When AgNaCl2 [R-3m] is calculated with PET-OMat-S (machine-learned potential), the c44 is 7.26 GPa. We ran MACE-MPA-0+D3(BJ) (machine-learned potential) on silver chloride (AgCl) [P6₃mc] and found that its c44 is 0.36 GPa. We ran PET-OMAD-S+D3(BJ) (machine-learned potential) on GeSi5C6 [P3m1] (on the lattice of SnSi5C6) and found that its c44 is 140.3 GPa. We ran PET-OMat-S (machine-learned potential) on AgCuAl₃ [P3m1] and found that its c44 is 21.38 GPa. We ran SevenNet-l3i5 (machine-learned potential) on Zr₂PtCu [P4/mmm] and found that its c44 is 44.33 GPa, its VRH Poisson's ratio is 0.403, its polycrystalline longitudinal sound velocity is 4.074 km s⁻¹, its S-wave velocity of the polycrystalline material is 1.641 km s⁻¹ and its elastic Debye temperature θ_D is 210.5 K. When Li₁₂CrMoN₈ [P4̄m2] is calculated with PET-OMat-S (machine-learned potential), the c44 is 64.89 GPa, the VRH Poisson's ratio is 0.175, the polycrystalline longitudinal sound velocity is 8.051 km s⁻¹, the S-wave velocity of the polycrystalline material is 5.052 km s⁻¹ and the elastic Debye temperature θ_D is 780.1 K. When Sc₂YAlN₄ [P4/mmm] is calculated with GGA-PBEsol, the c44 is 150.1 GPa, the VRH Poisson's ratio is 0.201, the polycrystalline longitudinal sound velocity is 9.027 km s⁻¹, the S-wave velocity of the polycrystalline material is 5.522 km s⁻¹ and the elastic Debye temperature θ_D is 804.0 K. When InAl₂N₃ [P3m1] (on the lattice of GaAl2N3) is calculated with MACE-MPA-0 (machine-learned potential), the c44 is 41.83 GPa, the VRH Poisson's ratio is 0.378, the polycrystalline longitudinal sound velocity is 7.954 km s⁻¹, the S-wave velocity of the polycrystalline material is 3.518 km s⁻¹ and the elastic Debye temperature θ_D is 531.6 K. We ran PET-OMAD-S (machine-learned potential) on MgSiAs2 [P3m1] and found that its c44 is 21.84 GPa, its VRH Poisson's ratio is 0.351, its polycrystalline longitudinal sound velocity is 4.578 km s⁻¹, its S-wave velocity of the polycrystalline material is 2.194 km s⁻¹ and its elastic Debye temperature θ_D is 255.0 K. When Hg₄SSe₂Te [P3m1] is calculated with GGA-PBEsol, the c44 is 11.44 GPa, the VRH Poisson's ratio is 0.376, the polycrystalline longitudinal sound velocity is 2.910 km s⁻¹, the S-wave velocity of the polycrystalline material is 1.299 km s⁻¹ and the elastic Debye temperature θ_D is 141.6 K. When iridium (Ir) is calculated with GGA-PBE, the c44 is 255.2 GPa. In the lab, it shows a C44 of 256 GPa (fcc, 298 K). When In₂GaAlS₆ [R3] is calculated with SevenNet-l3i5+D3(BJ) (machine-learned potential), the c44 is 14.45 GPa. We ran PET-OMAD-S (machine-learned potential) on Li2Mg3As2S [P4/mmm] and found that its c44 is 23.26 GPa. When SnSiC₂ [R3m] is calculated with PET-MAD-S 1.6+D3(BJ) (machine-learned potential), the c44 is 104.0 GPa. We ran GGA-PBE on SnSi2 [P3m1] and found that its c44 is 38.11 GPa. We ran PET-OMAD-S (machine-learned potential) on Al₅GaN₆ [P4/mmm] and found that its c44 is 271.4 GPa, its VRH Poisson's ratio is 0.187, its polycrystalline longitudinal sound velocity is 10.54 km s⁻¹, its S-wave velocity of the polycrystalline material is 6.539 km s⁻¹ and its elastic Debye temperature θ_D is 1052 K. We ran LDA on NaAg₃Li₄S₄ [P4̄3m] and found that its c44 is 21.10 GPa, its VRH Poisson's ratio is 0.338, its polycrystalline longitudinal sound velocity is 4.642 km s⁻¹, its S-wave velocity of the polycrystalline material is 2.296 km s⁻¹ and its elastic Debye temperature θ_D is 298.6 K. We ran GFN1-xTB (tight binding) on Al₂PAs [R3m] and found that its c44 is 29.42 GPa, its VRH Poisson's ratio is 0.290, its empirically predicted hardness H_V is 5.072 GPa, its polycrystalline longitudinal sound velocity is 6.056 km s⁻¹, its S-wave velocity of the polycrystalline material is 3.295 km s⁻¹ and its elastic Debye temperature θ_D is 393.8 K. We ran PET-OMat-S (machine-learned potential) on MnFe6Pt2Co [P4mm] and found that its c44 is 106.9 GPa, its VRH Poisson's ratio is 0.315, its polycrystalline longitudinal sound velocity is 4.977 km s⁻¹, its S-wave velocity of the polycrystalline material is 2.586 km s⁻¹ and its elastic Debye temperature θ_D is 372.1 K. When aluminum (Al) is calculated with LDA, the c44 is 44.43 GPa. When it is measured, the C44 is 28.4 GPa (cubic, single crystal). We ran MACE-MPA-0 (machine-learned potential) on NbCo₂Cu [P3m1] and found that its c44 is 45.13 GPa, its VRH Poisson's ratio is 0.363, its polycrystalline longitudinal sound velocity is 4.800 km s⁻¹, its S-wave velocity of the polycrystalline material is 2.223 km s⁻¹ and its elastic Debye temperature θ_D is 314.4 K. We ran LDA on CsCl-type ruthenium aluminide and found that its c44 is 141.7 GPa, its VRH Poisson's ratio is 0.278, its polycrystalline longitudinal sound velocity is 6.904 km s⁻¹, its S-wave velocity of the polycrystalline material is 3.829 km s⁻¹ and its elastic Debye temperature θ_D is 541.6 K. As measured, RuAl (Pm-3m) has a Poisson's ratio of 0.28 (polycrystal, experimental column of Table 8). We ran PET-OMat-S (machine-learned potential) on AlVO₃ [R3c] and found that its c44 is 83.79 GPa, its VRH Poisson's ratio is 0.311, its polycrystalline longitudinal sound velocity is 8.764 km s⁻¹, its S-wave velocity of the polycrystalline material is 4.588 km s⁻¹ and its elastic Debye temperature θ_D is 715.8 K. We ran r2SCAN+D3(BJ) on Li₃Pb [Fm3̄m] and found that its c44 is 36.81 GPa and its VRH Poisson's ratio is 0.219.